Simulation summary

SnGeSSe3 (P21/m) by HSE06+D3 -> cell volume per atom 24.3 Å3/atom
ordered V3Sn0.5Ge0.5 (Pm-3) by MS-PBEl -> cell volume per atom 14.2 Å3/atom
Te2O2SeS (Pm), +2% biaxial strain in the (001) plane by r2SCAN+D3(BJ) -> cell volume per atom 20.0 Å3/atom
La4InSbSe2 (P2/m) by r2SCAN -> cell volume per atom 32.1 Å3/atom
ordered Mg0.5Zn0.5O (P3m1), -3% strain applied along the [11-20] axis by PET-OMAD-S (machine-learned potential) -> cell volume per atom 11.7 Å3/atom
W4ReMo3Sn4 (Amm2) by HSE06 -> cell volume per atom 18.3 Å3/atom
Na3VTe4 (R3m) by PBEsol -> cell volume per atom 29.3 Å3/atom
K2LiAg3V2O8 (P-4), +2% equibiaxial strain in (001) by PET-OMat-S+D3(BJ) (machine-learned potential) -> cell volume per atom 14.8 Å3/atom
Li2BaAsP (I4mm) by AM05 -> cell volume per atom 20.5 Å3/atom
RuCu2Al4 (Cmmm) by HSEsol -> cell volume per atom 14.1 Å3/atom
CdZn2SeTe2 (P3m1) by HSE06 -> cell volume per atom 29.0 Å3/atom
Fe8Ag (I4/mmm), spin-polarized, FM by r2SCAN -> cell volume per atom 12.5 Å3/atom
MnPtAu2 (P4/mmm) by r2SCAN (remark: not the ground state) -> cell volume per atom 16.2 Å3/atom
Eu2CuH6 (P-3m1) by r2SCAN -> cell volume per atom 10.1 Å3/atom
CaCu3Si2 (P6/mmm) by SevenNet-l3i5 (machine-learned potential) -> cell volume per atom 15.4 Å3/atom
CsRbCu2F6 (I422), external pressure of 2 GPa by PBEsol -> cell volume per atom 14.2 Å3/atom
TlAlPo2 (I4/mcm) by HSE06 -> cell volume per atom 33.7 Å3/atom
Fe3Pt2Pd5 (P4/mmm) by PET-OMat-S (machine-learned potential) -> cell volume per atom 14.2 Å3/atom
CTe2 (P42/mnm) by PBEsol+D3 -> cell volume per atom 32.1 Å3/atom
Ti2Ru7 (Fmmm) by HSE06 -> cell volume per atom 14.3 Å3/atom
CsCl-type TiRu by r2SCAN-L -> cell volume per atom 14.6 Å3/atom; vs observed: volume = 14.42 Å³/atom (diffraction)
TiMoGe (Pnma) by OFR2 -> cell volume per atom 15.6 Å3/atom
Ti3MnPd4 (P4/mmm), -0.8% equibiaxial strain in (001) by r2SCAN -> cell volume per atom 14.7 Å3/atom
Sn2Cu5S7 (C2), +1.2% biaxial strain in the (100) plane by CHGNet 0.3.0 (machine-learned potential) -> cell volume per atom 20.0 Å3/atom; vs observed: unstrained Sn2Cu5S7 (C2): volume = 19.59 Å³/atom (293 K, diffraction)
LiTaIrAl (F-43m) by HSE06 -> cell volume per atom 14.3 Å3/atom
Cd2MoWO8 (I-4) by HSE06 -> cell volume per atom 12.7 Å3/atom
TiSiGe (Amm2) by PBEsol -> cell volume per atom 14.8 Å3/atom
SnHfMoS6 (P3m1) by rev-vdW-DF2 -> cell volume per atom 21.0 Å3/atom
TiMoHfO9 (P4mm) by SevenNet-l3i5 (machine-learned potential) (remark: doubtful: it relaxed to a cell whose proportions differ from the given one's by over 8%) -> cell volume per atom 15.9 Å3/atom
Ni5Al6 (Immm) by EAM (force field) -> cell volume per atom 12.2 Å3/atom
Fe3Co2Al3 (R3m), at 3 GPa by MACE-MPA-0 (machine-learned potential) -> cell volume per atom 11.6 Å3/atom
rutile GeO2 (P42/mnm) by SevenNet-0 (machine-learned potential) -> cell volume per atom 9.7 Å3/atom; vs observed: volume = 9.26 Å³/atom (diffraction)